Calculated properties

NbS₄Se₄W₃ (P6̄m2) by PBE+D3(BJ) -> average volume per atom 18.9 Å^3/atom
Co₉NbTaTi (Amm2), -2% uniaxial strain along [100] by PBE (remark: doubtful: the cells may be in different spin or electronic states, so their differences needn't come from the stated change) -> average volume per atom 11.7 Å^3/atom
zinc-blende AsGa, +4.5% uniaxial strain along [110] by bond-order (force field) -> average volume per atom 23.2 Å^3/atom [measured: unstrained AsGa (F-43m): volume 22.59 Å³/atom (diffraction)]
O₅VW (Pmn2₁) by PBEsol -> average volume per atom 12.6 Å^3/atom
NbO₅Ta (Pmc2₁) by PET-OMAD-S (machine-learned potential) -> average volume per atom 17.6 Å^3/atom
GeSiC2 (P-4m2) by r2SCAN+SOC -> average volume per atom 11.2 Å^3/atom
BaHgPb (C2/m), +1.5% biaxial strain in the (001) plane by PBEsol -> average volume per atom 32.6 Å^3/atom
Ga3B2N5 (I-4m2) by PBEsol -> average volume per atom 8.9 Å^3/atom
InGaAlAs3 (P3m1) by PBE -> average volume per atom 25.6 Å^3/atom
stishovite (O₂Si), +3% uniaxial strain along [100] by BKS (force field) -> average volume per atom 7.7 Å^3/atom [measured: unstrained O2Si (P42/mnm): volume 7.76 Å³/atom (diffraction)]
GeN₄Si₂ (Cc), +0.5% uniaxial strain along [010] by PBE -> average volume per atom 10.4 Å^3/atom
AlAsBN (P3m1) by rev-vdW-DF2 -> average volume per atom 14.0 Å^3/atom
MoNbS₄ (Pm) by PBE+D3(BJ) -> average volume per atom 17.6 Å^3/atom
B₆N₅P (R3) by PBEsol -> average volume per atom 6.8 Å^3/atom
CdCu₃O₄ (Pm), at 10 GPa by PET-OMat-S (machine-learned potential) -> average volume per atom 11.3 Å^3/atom
ordered Sn₀.₅Ge₀.₅Se₀.₅Te₀.₅ (Pmn2₁), +1% uniaxial strain along [001] by rev-vdW-DF2 -> average volume per atom 27.9 Å^3/atom
CdHfNSb (P3m1) by PET-OMat-S (machine-learned potential) -> average volume per atom 25.1 Å^3/atom
Ga₃N₄Y (Pm3̄m) by LDA -> average volume per atom 10.9 Å^3/atom
AuCl₆Rb₂Y (Fm3̄m) by PBE -> average volume per atom 31.1 Å^3/atom
2H-SeZn, +0.75% biaxial strain in the (0001) plane by PBE -> average volume per atom 24.5 Å^3/atom [measured: unstrained SeZn (P63mc): volume 22.39 Å³/atom (diffraction)]
NbSi₂ (Cmcm) by r2SCAN -> average volume per atom 15.0 Å^3/atom [measured: NbSi2 (P6222): volume 14.60 Å³/atom (diffraction)]
C₂SiTi (P3m1), +2.4% biaxial strain in the (0001) plane by PBE -> average volume per atom 12.0 Å^3/atom
NaCl-type SYb by PBE+D3(BJ)-ATM -> average volume per atom 20.8 Å^3/atom [measured: volume 22.87 Å³/atom (diffraction)]
willemite-II Si3N4 (I-43d) by PBEsol -> average volume per atom 9.6 Å^3/atom [measured: Si3N4 (P63/m): volume 10.39 Å³/atom (200 K, diffraction)]
InGaAl2Sb4 (Pmm2) by PBEsol -> average volume per atom 30.3 Å^3/atom
TiSi (Cmmm), +2% biaxial strain in the (100) plane by vdW-DF2 -> average volume per atom 16.0 Å^3/atom
Ba₂Cl₂Cu₃O₄ (I4/mmm) by PBEsol -> average volume per atom 19.1 Å^3/atom [measured: volume 19.10 Å³/atom (diffraction)]
Cu₂GaO₄Sc (P312) by PBE -> average volume per atom 12.2 Å^3/atom
simple cubic Ge by SevenNet-l3i5 (machine-learned potential) -> average volume per atom 19.5 Å^3/atom [measured: Ge (Fd-3m): volume 22.63 Å³/atom (298 K, diffraction)]
MoNbNi₆ (P6̄m2), at 2.5 GPa by MACE-MPA-0 (machine-learned potential) -> average volume per atom 12.0 Å^3/atom
Heusler Ag₂InTm by r2SCAN -> average volume per atom 21.0 Å^3/atom [measured: volume 20.24 Å³/atom (diffraction)]
InO₃Sc (Cm) by LDA -> average volume per atom 12.2 Å^3/atom